Computed values

Crystal & Symmetry & Functional & Remark & Result & expt. \\
\hline
orthorhombic CuFe$_{2}$S$_{3}$ & - & PBEsol & it relaxed far from the starting structure & length of lattice vector a 5.876 Å; lattice parameter b 9.617 Å; c-axis length 6.308 Å & a = 6.231, b = 11.117, c = 6.467 Å (single crystal, 293 K, single-crystal X-ray diffraction, on the paper's own axes) \\
body-centered cubic silver orthophosphate & - & revTPSS & - & length of lattice vector a 6.011 Å & a = 6.01 Å (H2_1, diffraction) \\
matlockite-type lead fluorobromide & - & HSEsol & - & length of lattice vector a 4.136 Å; c-axis length 7.569 Å & a = 4.18, c = 7.59 Å (PbFCl type) \\
InBr (indium(I) bromide) & Cmcm & r2SCAN0 & - & length of lattice vector a 4.546 Å; lattice parameter b 12.559 Å; c-axis length 4.640 Å & a = 4.46, b = 12.39, c = 4.73 Å (diffraction, on the paper's own axes) \\
normal spinel magnesium aluminate & - & vdW-DF2 & - & length of lattice vector a 8.240 Å & a = 8.09 Å \\
zinc-blende ZnS & F-43m & r2SCAN+D4 & - & length of lattice vector a 5.369 Å & a = 5.41 Å (quoted from Landolt-Börnstein) \\
monoclinic thorium dicarbide & - & HSE06+D3 & - & length of lattice vector a 6.692 Å; lattice parameter b 4.140 Å; c-axis length 6.652 Å; angle β between lattice vectors a and c 103.02 deg & a = 6.691, b = 4.231, c = 6.744 Å (monoclinic C2/c, powder, on the paper's own axes) \\
Ag2 Nb1 P2 S8 & Pnma & LDA & it relaxed far from the starting structure & length of lattice vector a 11.842 Å; lattice parameter b 26.075 Å; c-axis length 6.655 Å & a = 12.219, b = 26.372, c = 6.752 Å (diffraction, on the paper's own axes) \\
calcite-type magnesium carbonate & - & r2SCANh & - & length of lattice vector a 4.623 Å; c-axis length 14.923 Å & a = 4.633, c = 15.016 Å (magnesite) \\
Ba3 Se7 Th1 & Imm2 & HSEsol & - & length of lattice vector a 5.774 Å; lattice parameter b 12.394 Å; c-axis length 9.473 Å & - \\
D-type erbium(III) sulfide & - & HSE06+D3 & - & length of lattice vector a 9.968 Å; lattice parameter b 3.916 Å; c-axis length 17.199 Å; angle β between lattice vectors a and c 98.75 deg & - \\
Ag6 Mo10 O33 & P$\bar{1}$ & HSEsol & it relaxed far from the starting structure & length of lattice vector a 7.450 Å; lattice parameter b 8.562 Å; c-axis length 11.297 Å; unit-cell parameter α 77.78 deg; angle β between lattice vectors a and c 76.20 deg; interaxial angle gamma 72.97 deg & - \\
Ba6Al4(B6O13)(B6O14)(BO3)2 & P-1 & SCAN & - & length of lattice vector a 7.012 Å; lattice parameter b 13.888 Å; c-axis length 14.724 Å; unit-cell parameter α 86.49 deg; angle β between lattice vectors a and c 89.04 deg; interaxial angle gamma 83.45 deg & - \\
EuB6 & Pm-3m & BEEF-vdW & - & length of lattice vector a 4.166 Å & a = 4.179 Å (polycrystal) \\
orthorhombic palladium monogermanide & - & RPBE & - & length of lattice vector a 5.911 Å; lattice parameter b 3.587 Å; c-axis length 6.412 Å & a = 5.8, b = 3.5 Å (powder, X-ray diffraction, on the paper's own axes) \\
rock salt lead telluride & - & PBE0 & - & length of lattice vector a 6.515 Å & a = 6.46 Å (cubic, 298 K) \\
Cl1 Mo1 Na3 O4 & P4/nmm & SCAN & - & length of lattice vector a 7.404 Å; c-axis length 5.264 Å & a = 7.494, c = 5.341 Å (296 K, diffraction) \\
Rb$_{2}$CO$_{3}$ (rubidium carbonate) & P2$_{1}$/c & revPBE+D3 & - & length of lattice vector a 5.969 Å; lattice parameter b 10.272 Å; c-axis length 7.388 Å; angle β between lattice vectors a and c 97.76 deg & - \\
AlB2-type hafnium diboride & - & RPBE & - & length of lattice vector a 3.163 Å; c-axis length 3.508 Å & a = 3.14, c = 3.47 Å (C32) \\
K2Si2O5 & Cc & PBE+D3 & - & length of lattice vector a 16.344 Å; lattice parameter b 11.305 Å; c-axis length 9.954 Å; angle β between lattice vectors a and c 115.84 deg & - \\
shandite Co$_{3}$Sn$_{2}$S$_{2}$ & - & revPBE+D3 & - & length of lattice vector a 5.280 Å; c-axis length 12.927 Å & a = 5.369 Å (rhombohedral, 300 K) \\
Gd5 Si3 & P6$_{3}$/mcm & BEEF-vdW & - & length of lattice vector a 8.628 Å; c-axis length 6.401 Å & a = 8.513, c = 6.421 Å (diffraction) \\
V$_{2}$GeC MAX phase & - & r2SCAN+D4 & - & length of lattice vector a 2.992 Å; c-axis length 12.004 Å & a = 3, c = 12.25 Å (MAX phase) \\
Cu3PS4 & Pmn21 & revPBE & - & length of lattice vector a 7.360 Å; lattice parameter b 6.409 Å; c-axis length 6.135 Å & a = 7.289, b = 6.334, c = 6.083 Å (single crystal, 296 K, single-crystal XRD, on the paper's own axes) \\
perovskite dysprosium orthoferrite & - & HSEsol & - & length of lattice vector a 5.544 Å; lattice parameter b 7.531 Å; c-axis length 5.222 Å & a = 5.596, b = 7.629, c = 5.301 Å (293 K, diffraction, on the paper's own axes) \\
C15 LaIr$_{2}$ & - & AM05 & - & length of lattice vector a 7.622 Å & a = 7.694 Å (single crystal, single-crystal X-ray diffraction) \\
NaH & Fm-3m & OFR2 & - & length of lattice vector a 4.765 Å & a = 4.88 Å (rock salt, X-ray diffraction) \\
Ba1 Nd2 O10 Ti3 & P2$_{1}$/m & revPBE & - & length of lattice vector a 7.815 Å; lattice parameter b 7.703 Å; c-axis length 14.668 Å; angle β between lattice vectors a and c 97.53 deg & - \\
LiCrGe$_{2}$O$_{6}$ pyroxene & - & HSE06 & - & length of lattice vector a 9.521 Å; lattice parameter b 8.747 Å; c-axis length 5.362 Å; angle β between lattice vectors a and c 102.91 deg & a = 9.792, b = 8.715, c = 5.335 Å (monoclinic pyroxene, low-temperature, 2 K, neutron powder diffraction, on the paper's own axes) \\
CrBr$_{3}$ (chromium tribromide) & R$\bar{3}$ & optB86b-vdW & - & length of lattice vector a 6.324 Å; c-axis length 18.248 Å & a = 6.26, c = 18.2 Å (hexagonal cell) \\
MgGa$_{2}$S$_{4}$ (magnesium thiogallate) & C2/c & PBE0 & - & length of lattice vector a 12.923 Å; lattice parameter b 22.659 Å; c-axis length 6.413 Å; angle β between lattice vectors a and c 108.37 deg & - \\
rock salt ytterbium arsenide & - & rev-vdW-DF2 & - & length of lattice vector a 5.759 Å & a = 5.698 Å (NaCl type) \\